Simulation summary

| crystal | symmetry | system | method | remark | result | measured |
|---|---|---|---|---|---|---|
| Mn2Fe3Pt2Ni | Pmm2, orthorhombic | - | PBEsol | not the ground state | lattice parameter a 3.579 angstrom; lattice constant b 5.312 angstrom; unit cell dimension c 5.279 angstrom; crystal density 12.02 g/cm^3; average nearest-neighbour interatomic distance 2.577 angstrom | - |
| Ge5Si4C | Imm2, orthorhombic | at 2.5 GPa | r²SCAN | - | lattice parameter a 3.727 angstrom; lattice constant b 3.771 angstrom; unit cell dimension c 26.62 angstrom; crystal density 4.328 g/cm^3; average nearest-neighbour interatomic distance 2.269 angstrom; shortest Ge–neighbor distance in the first coordination shell 2.167 angstrom | - |
| Hf5PbSe8 | C2/m | -2% biaxial strain in the (100) plane | r²SCAN+rVV10 | - | lattice parameter a 28.75 angstrom; lattice constant b 3.541 angstrom; unit cell dimension c 6.226 angstrom; crystal density 9.108 g/cm^3; average nearest-neighbour interatomic distance 2.686 angstrom; shortest Se–neighbor distance in the first coordination shell 2.610 angstrom | - |
| W2Au10Zn3Pd | Amm2, orthorhombic | -1.5% biaxial strain in the (001) plane | r²SCAN | - | lattice parameter a 5.841 angstrom; lattice constant b 7.531 angstrom; unit cell dimension c 11.91 angstrom; crystal density 16.74 g/cm^3; average nearest-neighbour interatomic distance 2.758 angstrom; shortest Au–neighbor distance in the first coordination shell 2.733 angstrom | - |
| W3MoS8 | Imm2, orthorhombic | - | r²SCAN+D3(BJ) | - | lattice parameter a 3.169 angstrom; lattice constant b 24.75 angstrom; unit cell dimension c 5.490 angstrom; crystal density 6.972 g/cm^3; average nearest-neighbour interatomic distance 2.402 angstrom; shortest W–neighbor distance in the first coordination shell 2.397 angstrom | - |
| ZrTaSnS6 | Cm, monoclinic | - | r²SCAN+D3(BJ) | - | lattice parameter a 13.28 angstrom; lattice constant b 3.557 angstrom; unit cell dimension c 8.618 angstrom; crystal density 4.909 g/cm^3; average nearest-neighbour interatomic distance 2.497 angstrom; angle between the a and c axes of the conventional cell 104.2 ° | - |
| C3S8 | P-1, triclinic | - | HSE06+D3 | - | lattice parameter a 4.572 angstrom; lattice constant b 9.175 angstrom; unit cell dimension c 12.06 angstrom; crystal density 1.972 g/cm^3; average nearest-neighbour interatomic distance 1.732 angstrom | a = 4.42, b = 9.136, c = 11.762 Å (X-ray diffraction, on the paper's own axes) |
| SnO2 | Fd-3m | - | HSE06 | - | lattice parameter a 8.931 angstrom; crystal density 5.620 g/cm^3; average nearest-neighbour interatomic distance 2.091 angstrom; shortest O–neighbor distance in the first coordination shell 2.091 angstrom; distance from O to its farthest first-shell neighbor 2.091 angstrom | SnO2 (cassiterite, P42/mnm): density 6.992 g/cm³ (X-ray density) |
| LaNiO3 | R-3c, rhombohedral | - | r²SCAN | - | lattice parameter a 5.425 angstrom; unit cell dimension c 13.08 angstrom; crystal density 7.337 g/cm^3; average nearest-neighbour interatomic distance 2.034 angstrom; shortest Ni–neighbor distance in the first coordination shell 1.923 angstrom; distance from Ni to its farthest first-shell neighbor 1.923 angstrom | a = 3.84 Å (pseudocubic perovskite, pseudocubic cell, approximate), density 7.212 g/cm³ (perovskite, from unit-cell volume) |
| InAl3N4 | Pm, monoclinic | +3% biaxial strain in the (001) plane | PBEsol | - | lattice parameter a 5.350 angstrom; lattice constant b 3.295 angstrom; unit cell dimension c 5.478 angstrom; crystal density 4.330 g/cm^3; average nearest-neighbour interatomic distance 1.934 angstrom; shortest Al–neighbor distance in the first coordination shell 1.858 angstrom | - |
| Ru3CoNiGa5 | P4mm, tetragonal | at 8 GPa | PBEsol | - | lattice parameter a 2.930 angstrom; unit cell dimension c 14.30 angstrom; crystal density 10.40 g/cm^3; average nearest-neighbour interatomic distance 2.502 angstrom; average distance from the Ga site to its first coordination shell 2.661 angstrom | - |
| Mn2Cu3Ge | P6_3/mmc, hexagonal | - | r²SCAN | not the ground state | lattice parameter a 4.915 angstrom; unit cell dimension c 7.757 angstrom; crystal density 7.634 g/cm^3; average nearest-neighbour interatomic distance 2.520 angstrom | - |